Formula & Symmetry & Case & Method & Remark & Result & expt. \\
\hline
Ba2CdGeO5 & Pmm2 & at 12 GPa & revPBE & - & D(E) averaged from about 0.2 eV below to about 0.2 eV above E$_{F}$ 0.166 states/eV per atom & - \\
Si$_{4}$C$_{3}$Ge & P3m1, no. 156 & at 1.5 GPa & rev-vdW-DF2 & - & change in cell volume -1.988 % & - \\
HfWO$_{5}$ & I4mm, no. 107 & at 6 GPa & LAK & - & electron band mass 0.50 m₀ & - \\
ordered Cd$_{0.5}$Zn$_{0.5}$Te & P$\bar{4}$m2, no. 115 & - & PW91 & - & calculated minimum direct energy gap 0.714 eV & - \\
ordered Cd$_{0.5}$Zn$_{0.5}$S & P$\bar{4}$m2, no. 115 & - & PBE & - & lowest Γ-point phonon frequency excluding acoustic modes (imaginary reported as negative) 68.99 1/cm; mean high-frequency relative permittivity 6.124; polarization-averaged long-wavelength refractive index 2.475 & - \\
CdSnO$_{2}$ & P4mm, no. 99 & at 0.5 GPa & r²SCAN+D3(BJ) & - & cell volume per atom 16.4 Å3/atom & - \\
RbCuScN2 & P-4m2 & +3% uniaxial strain along [100] & LDA & - & D(E) averaged from about 0.2 eV below to about 0.2 eV above E$_{F}$ 0.652 states/eV per atom; maximum site-projected spin moment 0.000 μ_B & - \\
GaBAs2 & R3m & - & HSEsol & - & calculated minimum direct energy gap 1.058 eV & - \\
ordered Ge$_{2.5}$Si$_{0.5}$N$_{4}$ & I$\bar{4}$, no. 82 & biaxial ε$_{∥}$ = +1.5%, (001) plane & LDA & - & calculated minimum direct energy gap 1.774 eV & - \\
ZrTe$_{5}$ & - & two-dimensional (2D) nanosheet, isotropic in-plane strain of +2.25% & r2SCAN & - & work function 4.62 eV & - \\
ordered Ge$_{0.875}$Si$_{0.125}$ & P3m1, no. 156 & -2.25% axial strain in the [11$\bar{2}$0] direction & PET-OMAD-S (machine-learned potential) & - & strain energy 4.160 meV/atom; tension-positive uniaxial stress -2.649 GPa & - \\
Rb2Sn2H5Br & P4/mmm & - & PBE & - & cell volume per atom 22.6 Å3/atom & - \\
ZnSiN$_{2}$ & P$\bar{6}$m2, no. 187 & - & r²SCAN+rVV10 & - & D(E) averaged from about 0.2 eV below to about 0.2 eV above E$_{F}$ 0.255 states/eV per atom; ⟨v$_{F}$⟩ 5.150 10⁵ m/s & - \\
ScInAlN$_{3}$ & I4mm, no. 107 & - & PBEsol & - & length of lattice vector a 3.150 angstrom; unit cell dimension c 13.14 angstrom; mass density 5.829 g/cm³; mean distance to the closest neighbouring atom 2.078 angstrom & - \\
ReO3-type WO$_{3}$ & - & - & r2SCAN & doubtful & direction-averaged hole mass m$_{h}$ (harmonic mean) 1.645 m₀ & - \\
ordered W$_{0.75}$Mo$_{0.25}$O$_{3}$ & Pmm2, no. 25 & biaxial ε$_{∥}$ = +1.5%, (100) plane & PBEsol & doubtful & electron band mass 0.23 m₀ & - \\
GaBP$_{2}$ & P3m1, no. 156 & biaxial ε$_{∥}$ = -1%, (0001) plane & HSE06@PBE & - & calculated minimum direct energy gap 1.964 eV & - \\
Mg$_{6}$SSe$_{5}$ & R3, no. 146 & - & r²SCAN+D3(BJ) & - & direction-averaged hole mass m$_{h}$ (harmonic mean) 0.682 m₀ & - \\
Ba2YNbO6 & Fm-3m & +5.4% shear strain between [110] and [001] & PET-OMAD-S (machine-learned potential) & - & strain energy 4.977 meV/atom; stress in shear 3.365 GPa & - \\
ordered AlAs$_{0.5}$Sb$_{0.5}$ & R3m, no. 160 & - & PBEsol+D3(BJ) & - & heat of formation -0.16 eV/atom & - \\
ordered MgS$_{0.8}$Te$_{0.2}$ & R3m, no. 160 & - & PBEsol & - & electron band mass 0.24 m₀ & - \\
HfTiV$_{2}$O$_{8}$ & P2, no. 3 & - & PBE & - & D(E) averaged from about 0.4 eV below to about 0.4 eV above E$_{F}$ 0.384 states/eV per atom; spin polarisation in the vicinity of the Fermi level 97.38 %; maximum site-projected spin moment 0.865 μ_B & - \\
InAlN2 & P3m1 & - & PBEsol & - & cell volume per atom 12.9 Å3/atom & - \\
Sr2ZnMoO6 & Fm-3m & at 7.5 GPa & TPSS & - & calculated minimum direct energy gap 2.380 eV & - \\
orthorhombic CsPbBr$_{3}$ & - & - & r2SCAN & - & cell volume per atom 38.5 Å3/atom & volume 39.83 Å³/atom (diffraction) \\
cinnabar-type HgSe & - & - & r²SCAN+rVV10 & - & cell volume per atom 26.1 Å3/atom & HgSe (F-43m): volume 28.15 Å³/atom (diffraction) \\
ZrTi$_{3}$MoN$_{5}$ & R3m, no. 160 & biaxial ε$_{∥}$ = -2.4%, (0001) plane & PBEsol & - & D(E) averaged from about 0.2 eV below to about 0.2 eV above E$_{F}$ 0.367 states/eV per atom; strain energy 18.58 meV/atom; half-trace of the in-plane stress tensor (compression negative) -12.62 GPa & - \\
PdCuAuSn & F-43m & at 5 GPa & MS2 & - & calculated electronic band gap 0.00 eV & - \\
Pb$_{3}$NAs & Pnma, no. 62 & - & PBEsol & - & mass density 10.07 g/cm³; mean distance to the closest neighbouring atom 2.601 angstrom; length of lattice vector a 7.023 angstrom; unit-cell edge length b 10.36 angstrom; unit cell dimension c 6.442 angstrom; mean distance d$_{avg}$ of the 2 nearest atoms from the Pb site 2.548 angstrom & - \\
Fe2SSe & P4mm & - & LDA & doubtful & lowest Γ-point phonon frequency excluding acoustic modes (imaginary reported as negative) 191.7 1/cm & - \\
BiSbSeTe2 & - & sheet & PBE & doubtful & ionization energy 5.10 eV & - \\
AuCd$_{3}$ & Pm$\bar{3}$m, no. 221 & biaxially strained by +1.6% in the (001) plane, cell otherwise fixed & PBEsol & - & calculated electronic band gap 0.00 eV & - \\